MACE-MPA-0 (machine-learned potential) gives trigonal VFeGaC (space group P-3m1, no. 164) a C44 of 72.69 GPa, a Hill-averaged Poisson ratio of 0.311, a polycrystalline longitudinal sound velocity of 6.218 km s⁻¹, a transverse sound velocity v_t of the polycrystalline aggregate of 3.258 km s⁻¹ and a Debye temperature derived from elastic moduli of 482.2 K.

r2SCAN predicts that orthorhombic Ti4ReCo (space group Cmmm, no. 65) has a Debye temperature derived from elastic moduli of 414.9 K.

PBE+U predicts that cubic Ni3Ga4O6F6 (space group I-43m, no. 217) has an enthalpy of formation of -1.9 eV per atom.

MS-B86bl gives Zr2PdS6 (space group P-1) a computed lowest direct band-gap energy E_dir of 1.077 eV.

PBEsol gives rhombohedral Co4PtRh3 (space group R3m, no. 160) a computed electronic band gap of 0.0 eV.

In the lab, C16H8N2 (P-1) shows a volume of 10.40 Å³/atom (293 K, diffraction). r2SCAN+D3(BJ) predicts that triclinic C16H8N2 (space group P-1, no. 2) has a mean atomic volume of 10 A^3/atom.

In experiments on MnS (F-43m), the volume is 21.95 Å³/atom (diffraction). PBEsol predicts that hexagonal MnS (space group P63mc, no. 186) (remark: not the ground state) has a mean atomic volume of 21 A^3/atom.

r2SCAN gives monoclinic KLi2Ag3O6 (space group C2/m, no. 12) (remark: doubtful) a reciprocal of the direction-averaged inverse hole effective mass of 3.724 mₑ.

HISS predicts that tetragonal ordered MnAl0.5In0.5 (space group P4/mmm, no. 123) (remark: doubtful) has a C44 of 21.67 GPa, a Hill-averaged Poisson ratio of 0.285, a polycrystalline longitudinal sound velocity of 4.355 km s⁻¹, a transverse sound velocity v_t of the polycrystalline aggregate of 2.386 km s⁻¹ and a Debye temperature derived from elastic moduli of 299.2 K.

vdW-DF-C09 gives Sc4P3S (space group Cmmm) a mean atomic volume of 18 A^3/atom.

rVV10 predicts that triclinic C12H11Cl3CoN6 (space group P-1, no. 2) (external pressure of 2 GPa) has a net spin moment of 0.1 μB per atom.

MACE-MPA-0 (machine-learned potential) predicts that tetragonal Pd2NiSiGe2 (space group P-4m2, no. 115) (remark: without LO-TO splitting) has a top zone-centre optical mode of 266 cm^-1.

BEEF-vdW gives KYZnCl6 (space group P312) (remark: doubtful) a reciprocal of the direction-averaged inverse hole effective mass of 3.633 mₑ.

In the lab, SrRuO3 (Pnma) at ambient pressure shows a band gap of 0 eV (a metal, no gap). HSE06 gives hexagonal SrRuO3 (space group P63mc, no. 186) (external pressure of 20 GPa) a computed electronic band gap of 0.0 eV.

When Fe3Pt (Pm-3m) is measured, the volume is 12.97 Å³/atom (diffraction). PBEsol predicts that tetragonal Fe3Pt (space group P4/mmm, no. 123) has a mean atomic volume of 13 A^3/atom.

MACE-MPA-0 (machine-learned potential) gives tetragonal Ti2Ir4Ni2B (space group I4/mmm, no. 139) a C44 of 80.57 GPa, a Hill-averaged Poisson ratio of 0.321, a polycrystalline longitudinal sound velocity of 5.409 km s⁻¹, a transverse sound velocity v_t of the polycrystalline aggregate of 2.775 km s⁻¹ and a Debye temperature derived from elastic moduli of 392.1 K.

PBEsol predicts that hexagonal TiNi3SiGe (space group P-6m2, no. 187) (external pressure of 4 GPa) has an electronic density of states near the Fermi level (within about 0.2 eV) of 0.700 states/eV per atom.

HSE06+D3(BJ) predicts that triclinic C3H6N8O6 (space group P-1, no. 2) (external pressure of 2 GPa) (remark: without LO-TO splitting) has a top zone-centre optical mode of 3625 cm^-1.

M08-SO predicts that rhombohedral Cd2Zn3S4Te (space group R3m, no. 160) (same cell size and shape as Mg2Zn3S4Te) has a computed electronic band gap of 2.2 eV.

GLLB-SC gives monoclinic C6H6N2O4S (space group Cc, no. 9) (shear strain of +1.5% between the [001] and [010] directions) (remark: doubtful) a reciprocal of the direction-averaged inverse hole effective mass of 3.271 mₑ.

SevenNet-0 (machine-learned potential) predicts that orthorhombic BeCu2GeS4 (space group Aem2, no. 39) has an enthalpy of formation of -0.5 eV per atom.

r2SCAN predicts that tetragonal MoCo3 (space group P4/mmm, no. 123) has a net spin moment of 1.2 μB per atom.

r2SCAN gives cubic LiLuNiGe (space group F-43m, no. 216) a C44 of 68.59 GPa, a Hill-averaged Poisson ratio of 0.259, a polycrystalline longitudinal sound velocity of 4.591 km s⁻¹, a transverse sound velocity v_t of the polycrystalline aggregate of 2.620 km s⁻¹ and a Debye temperature derived from elastic moduli of 354.3 K.

PBEsol gives rhombohedral AuCuSO (space group R3m, no. 160) a lowest zone-centre optic mode frequency (negative when imaginary) of 95.21 cm^-1.

BEEF-vdW predicts that orthorhombic HfNiSi2 (space group Pmn21, no. 31) has an enthalpy of formation of -0.5 eV per atom.

r2SCAN gives trigonal Tl2LiMnH6 (space group P-3m1, no. 164) (external pressure of 6 GPa) a mean atomic volume of 11 A^3/atom.

r2SCAN gives orthorhombic AgAuGa2Se4 (space group Aem2, no. 39) an enthalpy of formation of -0.4 eV per atom.

LDA gives trigonal ordered SnS1.5Te0.5 (space group P3m1, no. 156) an enthalpy of formation of -0.4 eV per atom.

EAM (force field) predicts that Ag5Cu3 (space group P2/m) (-0.8% biaxial strain in the (001) plane) has a total energy per atom referenced to zero strain of 0.870 meV/atom and a mean in-plane stress σ_∥ (positive = tensile) of -1.177 GPa.

PET-OMAD-S (machine-learned potential) gives hexagonal BaAl2Ga2O7 (space group P63/m, no. 176) (external pressure of 6 GPa) a mean atomic volume of 12 A^3/atom.

PBEsol predicts that LaBiAl2O6 (space group P-3m1) (on the lattice of LaYAl2O6) has a threshold energy for strong absorption (10 per micrometer) of 3.873 eV, a reflectivity at 589 nm of 15.85 %, an index of refraction at 589 nm of 2.323, a k (589 nm) of 0.000, an index of refraction at 193 nm of 2.146 and a k (193 nm) of 1.063.

r2SCAN gives orthorhombic Ca2RuCoSn4 (space group Amm2, no. 38) an enthalpy of formation of -0.4 eV per atom.